Simulation summary

Calculations on Rh5B4 (P63/mmc) with PET-OMat-S (machine-learned potential) yield a V/N of 10.9 Å³/atom. As measured, Rh5B4 (P63/mmc) has a volume of 10.72 Å³/atom (diffraction).